crystal	space group	observed	theory	volume [Å³/atom]
Hf2Au	I4/mmm	volume = 20.19 Å³/atom (diffraction)	HSE06 hybrid DFT	20.3